DFT-PBE run on cadmium indium gallium selenide CdInGaSe4 in I-4, Pb_Ga, 1 in every 5 substituted (remark: doubtful: the moment doesn't fit the electron count, so bands are partly filled on this k-mesh) finished: calculated widest gap near the Fermi level = 0.482 eV, calculated gap between filled and empty levels = 0.000 eV
DFT-r2SCAN run on indium gallium arsenide In3Ga2As5 in Cm, neutral Li_i, supercell size: 30 atoms finished: calculated widest gap near the Fermi level = 0.291 eV, calculated gap between filled and empty levels = 0.000 eV
HSEsol run on gallium aluminum nitride GaAl3N4 in C222, neutral V_N (next to 2 Al and 2 Ga), -2.4% equibiaxial strain in (110) ∥ cubic {100}, supercell size: 32 atoms (remark: doubtful: the run may have ended in a false, metastable or unconverged electronic or spin state) finished: calculated widest gap near the Fermi level = 2.311 eV, calculated gap between filled and empty levels = 0.000 eV, net spin moment of the cell = 0.000 μB, largest spin moment on one atom = 0.000 μB; vs experimental value: GaAl3N4 (alloy, P63mc): band gap = 5.2 eV (film, doped, 295 K, photoluminescence)
HSEsol run on BeZnSeTe in P3m1, Li_Be, 1 in every 9 substituted finished: calculated widest gap near the Fermi level = 1.739 eV, calculated gap between filled and empty levels = 0.000 eV, net spin moment of the cell = 1 μB, largest spin moment on one atom = 0.090 μB
DFT-PBE run on gallium aluminum nitride Ga3AlN4 in P-43m, neutral Ga_Al, supercell size: 32 atoms finished: calculated widest gap near the Fermi level = 2.029 eV, calculated gap between filled and empty levels = 2.029 eV; vs experimental value: Ga3AlN4 (alloy, P63mc): band gap = 3.95 eV (film, 106 nm, 300 K, spectroscopic ellipsometry)
PW91 run on cadmium zinc selenide CdZnSe2 in P-4m2, neutral H_i, supercell size: 32 atoms finished: calculated widest gap near the Fermi level = 0.929 eV, calculated gap between filled and empty levels = 0.000 eV; vs experimental value: undoped CdZnSe2 (alloy, F-43m): band gap = 2.1 eV (experimental value quoted from Adachi's 2009 compilation)
DFT-r2SCAN run on GeSi9 in I-4, neutral Si-on-Ge antisite, 40-atom cell finished: calculated widest gap near the Fermi level = 0.782 eV, calculated gap between filled and empty levels = 0.782 eV
mBJ run on Al4P3Sb in P1 finished: calculated widest gap near the Fermi level = 1.331 eV, calculated gap between filled and empty levels = 1.331 eV
SCAN run on zinc blende GaP in F-43m finished: calculated widest gap near the Fermi level = 1.875 eV, calculated gap between filled and empty levels = 1.875 eV; vs experimental value: band gap = 2.26 eV (cubic, 300 K)
DFT (LDA) run on lutetium cadmium sulfide Lu2CdS4 in Fd-3m, neutral V_Lu, supercell size: 28 atoms finished: calculated widest gap near the Fermi level = 0.966 eV, calculated gap between filled and empty levels = 0.000 eV; vs experimental value: undoped Lu2CdS4 (Fd-3m): band gap = 2.5 eV (powder, 300 K, optical)
HSE06@PBE run on ZrO2 in P42/nmc, P substituting for O, 6.25% P finished: calculated widest gap near the Fermi level = 1.927 eV, calculated gap between filled and empty levels = 1.289 eV, net spin moment of the cell = 1 μB, largest spin moment on one atom = 0.223 μB; vs experimental value: undoped ZrO2 (tetragonal, P42/nmc): band gap = 5.8 eV
HSE06@PBE run on KCaCO3F in P-6m2 finished: calculated widest gap near the Fermi level = 6.185 eV, calculated gap between filled and empty levels = 6.185 eV
PBEsol0 run on GeSi2O6 in C2 finished: calculated widest gap near the Fermi level = 7.372 eV, calculated gap between filled and empty levels = 7.372 eV
HSE03 run on hafnium zirconium sulfide HfZrS4 in P-3m1, neutral V_S (next to 3 Hf), biaxially strained by +1.5% in the (0001) plane, cell of 24 atoms (remark: doubtful: the moment doesn't fit the electron count, so bands are partly filled on this k-mesh) finished: calculated widest gap near the Fermi level = 0.800 eV, calculated gap between filled and empty levels = 0.000 eV, net spin moment of the cell = 1.5 μB, largest spin moment on one atom = 0.171 μB
DFT-PBE run on H4NF-I, neutral V_F, supercell size: 36 atoms finished: calculated widest gap near the Fermi level = 4.907 eV, calculated gap between filled and empty levels = 0.000 eV
PBE0 run on NaNO3 in R32 finished: calculated widest gap near the Fermi level = 5.642 eV, calculated gap between filled and empty levels = 5.642 eV